First-principles data

PW91 run on InSb finished: theoretical energy gap between occupied and unoccupied states = 0.000 eV
WC run on ilmenite-type TiCoO3, (0001) slab, slab thickness = 13.8 Å finished: net magnetization = 0.60 μB per atom
PET-OMAD-S (machine-learned potential) run on Ga3InN3As in Cm, #8 finished: enthalpy of formation = -0.12 eV per atom
r²SCAN run on TiNbCN in P-1, neutral N vacancy (next to 2 Nb and 4 Ti), 32-atom cell finished: average outward relaxation of the first-neighbor shell around the defect = 0.075 Å, max. displacement of host atoms = 0.093 Å
PBEsol run on Bi2Sb2S3Te3, free-standing 2D crystal finished: E_vac − E_CBM = 4.78 eV
r²SCAN+SOC run on TiSb2 in I4/mcm, #140, (101) slab, slab thickness = 6.5 Å (remark: doubtful: it includes the strain energy of another functional's geometry) finished: E_surf = 0.91 J/m2
PBEsol run on SnPb2Se3 in I4/mmm, #139, (100) slab, slab thickness = 4.3 Å finished: ionization energy = 4.74 eV
HSEsol run on β-cristobalite SiO2 in I-42d, #122, (110) slab, slab thickness = 7.1 Å finished: E_vac − E_CBM = 4.06 eV; vs measured: SiO2 (amorphous): electron affinity 0.9 eV (300 K, approximate)
PBEsol run on Ti3Al in P63/mmc, Si substituting for Al, 1 in 6 finished: length of lattice vector a = 5.666 Å, lattice parameter c = 4.584 Å, average bond length at the dopant site (12 nearest neighbors) = 2.787 Å, relative change in volume per atom = -1.248 %
r²SCAN+rVV10 run on GePb2SiC3Sn in Pmm2 finished: density of states within about 0.4 eV of the Fermi energy = 0.053 states/eV per atom
LDA run on CdBiS2Br in C2/m, (110) surface, 7.8 Å film finished: ionization energy = 6.39 eV
PBE run on TaTiSi2 in Immm, #71, (010) slab, slab thickness = 4.5 Å finished: E_surf = 1.26 J/m2
LDA run on 2H-TaS2, free-standing 2D crystal, 2-layer finished: density of states within about 0.2 eV of the Fermi energy = 0.746 states/eV per atom
PBEsol run on BaGe3 in P63/mmc, #194 finished: length of lattice vector a = 6.747 Å, lattice parameter c = 5.074 Å, ρ = 5.897 g/cm3, mean nearest-neighbor separation = 2.793 Å, shortest interatomic contact = 2.589 Å; vs measured: a = 6.829, c = 5.03 Å (293 K, powder XRD)
HSE06 run on Na3As-type Li3P, (10-10) slab, slab thickness = 7.3 Å finished: theoretical band-gap energy = 0.99 eV
PBEsol run on Al6As2PSb3 in Cm, #8, (010) slab, slab thickness = 18.7 Å finished: mean nearest-neighbor separation = 2.477 Å, film thickness measured between the outermost atomic centers = 17.64 Å, shortest interatomic contact = 2.382 Å
HSE06 run on hausmannite (Mn3O4), point defect Sn_{Mn} (site 1 of 2), on 1 of 12 sublattice sites finished: cell spin magnetic moment = 17 Bohr magnetons, highest spin moment of any atom = 4.426 Bohr magnetons
PBEsol run on Al4CoRu in R-3m, #166, (11-20) slab, slab thickness = 6.1 Å finished: WF = 4.50 eV
r²SCAN+rVV10 run on ordered MoTe0.75S1.25 in P1, #1, point defect Te_{S}^{0} (site 5 of 5), pure-element reservoirs, 24-atom supercell (remark: doubtful: it includes the strain energy of another functional's geometry) finished: defect formation enthalpy ΔH_f = 1.18 eV
SevenNet-0 (machine-learned potential) run on Al3Rh2Co in P-3m1, #164 finished: bulk modulus = 182 GPa
PBE+D3(BJ) run on Si3GeN4O2 in P1, #1 (remark: doubtful: it includes the strain energy of another functional's geometry) finished: ΔH_mix relative to Si2N2O (Cmc21) and Ge2N2O (Cmc21) = 2.100 meV per atom
rev-vdW-DF2 run on Mo2WNbS8 in Pmm2, #25, substitutional vanadium impurity at the molybdenum site (site 1 of 2), on 1 of 4 sublattice sites finished: substitution energy = 0.11 eV
PBE run on B4P3N in Pm-3m, #221 finished: volume per atom = 9.1 Å³ per atom
PBEsol run on ordered Sc0.6In0.4N in R-3m, #166 finished: length of lattice vector a = 3.222 Å, lattice parameter c = 39.18 Å
PBE run on Ge2Si in C2/m, #12, point defect v_{Si}^{0}, +0.5% equibiaxial strain in (001) ∥ cubic {311}, supercell size: 36 atoms (remark: doubtful) finished: cell spin magnetic moment = 0.237 Bohr magnetons, highest spin moment of any atom = 0.074 Bohr magnetons
LDA run on Al4GaAs3Sb2 in R3m, #160, (11-20) slab, slab thickness = 6.3 Å finished: E_vac − E_CBM = 4.99 eV
r²SCAN run on Al4Ga3P7 in R3m, #160, point defect Cd_{Ga} (site 3 of 3), on 1 of 9 sublattice sites finished: length of lattice vector a = 3.876 Å, lattice parameter c = 66.61 Å, average bond length at the dopant site (4 nearest neighbors) = 2.519 Å, relative change in volume per atom = 0.980 %
PBE run on IrTiSi2 in P21/m, #11, (010) slab, slab thickness = 4.0 Å finished: WF = 4.75 eV
MACE-MPA-0 (machine-learned potential) run on rock-salt PbTe in Fm-3m, #225 finished: enthalpy of formation = -0.43 eV per atom; vs measured: formation enthalpy -70.3 kJ/mol, or -0.364 eV/atom
MACE-MPA-0+D3(BJ) (machine-learned potential) run on ordered Ge2.5Si0.5N4 in I-4, #82, point defect O_{i}^{0}, pure-element reservoirs, 28-atom supercell finished: defect formation enthalpy ΔH_f = 1.24 eV
PBE run on WRu2Zr3Si3 in Amm2, #38 finished: ρ = 8.442 g/cm3, mean nearest-neighbor separation = 2.588 Å, length of lattice vector a = 3.532 Å, unit-cell edge length b = 11.89 Å, lattice parameter c = 6.968 Å, average distance from Ru to its 12 nearest neighbors = 2.851 Å
LAK run on perovskite AlTi3C, point defect v_{C}^{0}, pure-element reservoirs, 40-atom supercell (remark: doubtful: it includes the strain energy of another functional's geometry) finished: defect formation enthalpy ΔH_f = 2.13 eV